Computed values

1. intermetallic MnNi6Ir in P4/mmm: r2SCAN meta-GGA Mn-projected spin moment magnitude from a calculation with spin-orbit coupling 3.70 μ_B, Ni-projected spin moment magnitude from a calculation with spin-orbit coupling 0.88 μ_B, Ir-projected spin moment magnitude from a calculation with spin-orbit coupling 0.99 μ_B, total spin magnetic moment with spin-orbit coupling 9.69 μB per formula unit
2. TlFe(SO4)2 in R-3: r2SCAN+U Fe-projected spin moment magnitude from a calculation with spin-orbit coupling 4.07 μ_B
3. ErAgGe in P-62m: r2SCAN meta-GGA occupation n_4p per Ge atom 3.4, occupied Ge 4p band center relative to the Fermi level -2.76 eV
4. Cd4MnS5 (cadmium manganese sulfide) in R3m: r2SCAN+rVV10 mean atoms-in-molecules (AIM) charge on Cd 0.93 e, mean atoms-in-molecules (AIM) charge on Mn 1.23 e, mean atoms-in-molecules (AIM) charge on S -0.99 e
5. Bi3AuO6 (bismuth gold oxide) in Cmc2_1: HSE06 hybrid DFT calculated band gap Eg 2.80 eV
6. Sc2HfSi2 in P4/mbm: r2SCAN meta-GGA enthalpy of formation -0.73 eV per atom
7. CaRhB (calcium rhodium boride) in P4/nmm: r2SCAN+rVV10 spectral extent of optical hyperbolicity 0.00 eV, mean imaginary dielectric constant ε₂ due to interband transitions at wavelengths of 800 to 2500 nm 32
8. Rh2VSi (rhodium vanadium silicide) in I4/mmm: r2SCAN meta-GGA enthalpy of formation -0.68 eV per atom
9. K2Ta3WO12 in R-3m: r2SCAN meta-GGA enthalpy of formation -2.68 eV per atom
10. calcite-type CdCO3: r2SCAN meta-GGA bandgap pressure coefficient αP 58.5 meV/GPa, calculated volumetric deformation potential of the energy gap -5.83 eV, calculated volume deformation potential of the minimum direct band gap -4.30 eV, bulk modulus B 99.8 GPa [lab value: bulk modulus = 97 GPa]
11. Rb3ScBi2 in Ibam: r2SCAN+rVV10 shortest Sc–Bi distance 2.95 Å, shortest Rb–Bi distance 3.68 Å
12. intermetallic Sc4PdAgZn2 in R-3m: r2SCAN meta-GGA unscreened Drude plasma energy 4.79 eV, smallest principal value of unscreened ħω_p 4.68 eV, lowest bulk plasmon energy 12.69 eV, localised surface plasmon Q factor (−ε1/ε2) for 633 nm light 0.18, total solar absorptance of an opaque surface 44 %, fraction of daylight transmitted by a 10-nm-thick film 46 %
13. intermetallic Nb14WPt in Cmmm: r2SCAN meta-GGA imaginary part of the interband dielectric function at 0.5 eV 114, imaginary part of the interband dielectric function at 0.75 eV 64, imaginary part of the interband dielectric function at 1 eV 50, imaginary part of the interband dielectric function at 1.25 eV 37, imaginary part of the interband dielectric function at 1.5 eV 29, imaginary part of the interband dielectric function at 2 eV 25
14. intermetallic CoNi2IrAl4 in R-3m: r2SCAN meta-GGA bare plasma frequency ωpl 4.92 eV, RMS Fermi velocity 5.70 ×10⁵ m/s, resistivity–mean free path product (ρλ) 15.0 ×10⁻¹⁶ Ω m², plasma frequency along the direction where it is lowest 4.62 eV, largest intraband plasma frequency 5.06 eV, product of bulk resistivity and mean free path (ρ0λ) along the optimal axis 14.4 ×10⁻¹⁶ Ω m²
15. Sr4CoSbO8 in Cmmm: r2SCAN+U shear modulus G 63.1 GPa, Young's modulus (Y) 160 GPa, Poisson ratio 0.27, mass per unit volume 5.55 g/cm³, bulk modulus B 113 GPa, universal anisotropy index A^U 0.18
16. Cu3SbSe4 in I-42m: r2SCAN meta-GGA shear modulus G 23.7 GPa, Young's modulus (Y) 63.4 GPa, Poisson ratio 0.34, mass per unit volume 5.76 g/cm³, bulk modulus B 65.4 GPa, universal anisotropy index A^U 0.75 [lab value: shear modulus = 19 GPa (298 K), Young's modulus = 53 GPa (298 K), Poisson's ratio = 0.3 (polycrystal, 96.6% dense, 295 K, from measured sound velocities), density = 6 g/cm³ (298 K, pycnometric)]
17. RbMg2In2Cl7 (rubidium magnesium indium chloride) in C2/m: r2SCAN+rVV10 E_hull 26 meV atom⁻¹, cohesive energy 3.41 eV per atom, mass per unit volume 3.24 g/cm³
18. Y3Ge2Si2 in C2/m: r2SCAN meta-GGA compression modulus 86 GPa
19. intermetallic Hf2CuGa2 in C2/m: r2SCAN meta-GGA bare plasma frequency ωpl 3.52 eV, RMS Fermi velocity 4.91 ×10⁵ m/s, resistivity–mean free path product (ρλ) 20.0 ×10⁻¹⁶ Ω m², plasma frequency along the direction where it is lowest 3.15 eV, largest intraband plasma frequency 3.99 eV, product of bulk resistivity and mean free path (ρ0λ) along the optimal axis 15.4 ×10⁻¹⁶ Ω m²
20. Hf2Ti4Al3N3 (hafnium titanium aluminum nitride) in C2/c: r2SCAN meta-GGA occupation n_2p per N atom 4.1, occupied N 2p band center relative to the Fermi level -5.54 eV
21. La3TiAs5 (lanthanum titanium arsenide) in P6_3/mcm: r2SCAN meta-GGA bare plasma frequency ωpl 3.31 eV, RMS Fermi velocity 6.59 ×10⁵ m/s, resistivity–mean free path product (ρλ) 34.7 ×10⁻¹⁶ Ω m², plasma frequency along the direction where it is lowest 1.75 eV, largest intraband plasma frequency 5.18 eV, product of bulk resistivity and mean free path (ρ0λ) along the optimal axis 17.1 ×10⁻¹⁶ Ω m²
22. Sc4CoPd2Ag in R-3m: r2SCAN meta-GGA compression modulus 105 GPa
23. SrTiGe3 (strontium titanium germanide) in P6_3/mmc: r2SCAN meta-GGA average Bader volume of Sr 18.0 Å^3, average Bader volume of Ti 11.7 Å^3, average Bader volume of Ge 25.1 Å^3
24. CsK2ZrCl8 in P2/m: r2SCAN+rVV10 shifted to the HSE06 gap E_onset (direct absorption, α = 10/μm) 1.62 eV, ideal solar conversion efficiency of a 0.5 micron thick PV cell without phonon-assisted absorption 28.7 %
25. K3NaIr2O9 in P63/mmc: HSE06 hybrid DFT calculated smallest valence-to-conduction band separation at the same k-point 0.79 eV
26. intermetallic Ag2Au2Zn7 in Imm2: r2SCAN meta-GGA occupation n_4d per Ag atom 9.9, occupied Ag 4d band center relative to the Fermi level -5.41 eV, occupation n_5d per Au atom 9.8, occupied Au 5d band center relative to the Fermi level -5.37 eV, occupation n_3d per Zn atom 10, occupied Zn 3d band center relative to the Fermi level -7.85 eV
27. bcc Fe in Im-3m: r2SCAN meta-GGA occupation n_3d per Fe atom 6.8, occupied Fe 3d band center relative to the Fermi level -2.34 eV
28. CsTlFe2Cl6 (cesium thallium iron chloride) in C2/c: r2SCAN+U+rVV10 average spin moment per Fe atom including induced moments 4 μ_B
29. NaSr2YF8 (sodium strontium yttrium fluoride) in I-4m2: r2SCAN meta-GGA occupation n_4d per Y atom 0.9, Y 4d-band center vs. VBM (occupied states) -1.98 eV, occupation n_2p per F atom 5.7, F 2p-band center vs. VBM (occupied states) -1.16 eV
30. NaGd3Ti2Sb2O14 in C2/m: r2SCAN meta-GGA Gd-projected spin moment magnitude from a calculation with spin-orbit coupling 6.79 μ_B, total spin magnetic moment with spin-orbit coupling 6.97 μB per formula unit
31. intermetallic Fe2Pd2Pt in Immm: r2SCAN meta-GGA mean atoms-in-molecules (AIM) charge on Fe 0.78 e, mean atoms-in-molecules (AIM) charge on Pd -0.35 e, mean atoms-in-molecules (AIM) charge on Pt -0.85 e
32. Sr2ZnRhO6 in P21/c: r2SCAN meta-GGA abs(CQ) for Zn 0.881 MHz, highest Zn NQR frequency 0.264 MHz, main component Vzz of the EFG tensor at Rh -0.38 ×10²¹ V/m², asymmetry parameter of the electric field gradient at Rh 0.91